Comparing methods with experiment: C11

PbFCl-type BaIF: calculated: DFT (PBEsol) 60.59 GPa; PET-OMAD-S (machine-learned potential) 48.99 GPa; r2SCAN+rVV10 63.9 GPa | measured: 55.8 GPa (sound velocities)
beta-HgS (F-43m): calculated: PW91 61.45 GPa; DFT-LDA 77.73 GPa; DFT (PBE) 61.31 GPa | measured: 81.3 GPa (β, 300 K)
tetragonal rutile SnO2: calculated: hybrid DFT (HSE06) 257.4 GPa; DFT (PBE) 208.9 GPa; PBE0 260 GPa | measured: 261.7 GPa (cassiterite (rutile structure), 298 K)
hcp Re (P63/mmc): calculated: DFT (PBE) 615 GPa; DFT (PBEsol) 656.5 GPa; DFT-LDA 676 GPa | measured: 616 GPa (hcp); 644.5 GPa (hexagonal, single crystal, 293 K, ultrasonic); 612.6 GPa (single crystal, 298 K)
K3NaCr2O8 (P-3m1): calculated: DFT (r2SCAN) 63 GPa | measured: 60.4 GPa (295 K, ultrasonic pulse-echo)
rock-salt LiBr (Fm-3m): calculated: DFT (PBEsol) 52.97 GPa; DFT (r2SCAN) 49.71 GPa; DFT (PBE) 42.47 GPa | measured: 39.4 GPa (rocksalt); 39.37 GPa (NaCl structure, single crystal, 298 K, adiabatic, ultrasonic); 39.2 GPa (NaCl type, single crystal, 300 K, adiabatic)
antifluorite Li2O: calculated: DFT (PBE) 202.3 GPa; DFT-LDA 229.1 GPa; hybrid DFT (HSE06) 220 GPa | measured: 202 GPa (300 K, inelastic neutron scattering)
LiIO3 (P63): calculated: DFT (PBEsol) 95.36 GPa; PET-OMAD-S (machine-learned potential) 91.44 GPa; DFT (r2SCAN) 89.7 GPa | measured: 83 GPa (α, hexagonal, single crystal, 293 K, ultrasonic)
Rh (Fm-3m): calculated: DFT (PBE) 412.9 GPa; PBE0 479 GPa; hybrid DFT (HSE06) 475 GPa | measured: 412.6 GPa (single crystal, 300 K)
C15 HfV2: calculated: DFT (PBEsol) 163 GPa; DFT (r2SCAN) 152 GPa; PBE0 224 GPa | measured: 128 GPa (Laves C15, 200 K)
zircon-type ZrSiO4: calculated: DFT (PBE) 370 GPa; PBE0 418 GPa; hybrid DFT (HSE06) 420.2 GPa | measured: 431.4 GPa (zircon, 293 K, resonant ultrasound spectroscopy); 423.7 GPa (zircon, single crystal, nonmetamict); 424.4 GPa (zircon); 423 GPa (zircon)
UO2 (Fm-3m): calculated: DFT (PBE) 372 GPa; DFT (PBEsol) 398 GPa; DFT (r2SCAN) 371 GPa | measured: 395 GPa (single crystal)